Calculated properties

Experiment gives ZrSe2 (P-3m1) a smallest direct gap of 1.61 eV and a band gap of 1.2 eV. When hexagonal ZrSe₂ [No. 187] is calculated with DFT-HSE06, the theoretical least direct gap is 1.69 eV, the theoretical band gap with spin-orbit coupling is 0.42 eV and the theoretical least direct gap with spin-orbit coupling is 1.65 eV.
When rhombohedral Cs₂MnZr₃O₈ [No. 160] is calculated with r2SCAN+U, the mean Bader basin volume (Cs) is 35.9 Å³, the mean Bader basin volume (Mn) is 11.2 Å³, the mean Bader basin volume (Zr) is 10.4 Å³ and the mean Bader basin volume (O) is 16.6 Å³.
When hexagonal Zr₃Pt₂AuZn₃ [No. 189] is calculated with DFT-r2SCAN, the absorption of a small sphere in water (400 to 700 nm) is 14 μm²/μm³ and the absorption of a small sphere in water (700 to 1350 nm) is 4.9 μm²/μm³.
When tetragonal Mn₂FeAuN [No. 123] is calculated with DFT-r2SCAN, the volume is 12.5 Å³ per atom.
We ran DFT-r2SCAN on rhombohedral MoAl₅ [No. 167] and found that its mean Bader basin volume (Mo) is 25.1 Å³ and its mean Bader basin volume (Al) is 13.2 Å³.
We ran DFT-r2SCAN on cubic AgIn₇ [No. 225] and found that its energy of formation is 0.03 eV per atom.
We ran DFT-r2SCAN on orthorhombic Ca₃ZnAl₄ [No. 59] and found that its width of hyperbolic range is 0.02 eV and its mean interband ε2 from 800 to 2500 nm is 27.
When tetragonal Y₂Pd₃AuGe₄ [No. 115] is calculated with DFT-r2SCAN, the volume is 18.7 Å³ per atom.
We ran DFT-r2SCAN on MnCuZnGa [Pmmm] and found that its states at the Fermi level per eV per atom of its element (Mn 3d) is 0.43, its states at the Fermi level per eV per atom of its element (Cu 3d) is 0.079, its states at the Fermi level per eV per atom of its element (Zn 3d) is 0.009, its states at the Fermi level per eV per atom of its element (Ga 4s) is 0.031 and its states at the Fermi level per eV per atom of its element (Ga 4p) is 0.29.
We ran r2SCAN+rVV10 on CrNb2Se6 [P-1] and found that its volume is 22.7 Å³ per atom.
When CaCr2Se4 [P2/m] is calculated with DFT-HSE06, the theoretical band gap is 1.01 eV.
When MnScO3 [P21/c] is calculated with r2SCAN+U, the mean Bader charge (Mn) is 1.82 e, the mean Bader charge (Sc) is 2.10 e and the mean Bader charge (O) is -1.31 e.
We ran DFT-r2SCAN on orthorhombic NaCuHfS₃ [No. 63] and found that its energy of formation is -1.40 eV per atom.
We ran DFT-r2SCAN on monoclinic Sc₈IrCu₂ [No. 12] and found that its electrons per atom (filled shells, Sc 3d) is 1.9, its band centre from the Fermi level (filled shells, Sc 3d) is -1.49 eV, its electrons per atom (filled shells, Ir 5d) is 8.1, its band centre from the Fermi level (filled shells, Ir 5d) is -3.16 eV, its electrons per atom (filled shells, Cu 3d) is 9.6 and its band centre from the Fermi level (filled shells, Cu 3d) is -3.54 eV.
We ran DFT-r2SCAN on tetragonal La₈RhPd₅ [No. 82] and found that its volume is 27.5 Å³ per atom.
We ran r2SCAN+rVV10 on monoclinic Sn₆As₂TeS₃ [No. 12] and found that its plasma frequency is 3.18 eV, its rms Fermi velocity is 5.11 ×10⁵ m/s, its resistivity times mean free path is 26.6 ×10⁻¹⁶ Ω m², its lowest plasma frequency is 2.61 eV, its highest plasma frequency is 3.76 eV and its resistivity times mean free path along best axis is 20.2 ×10⁻¹⁶ Ω m².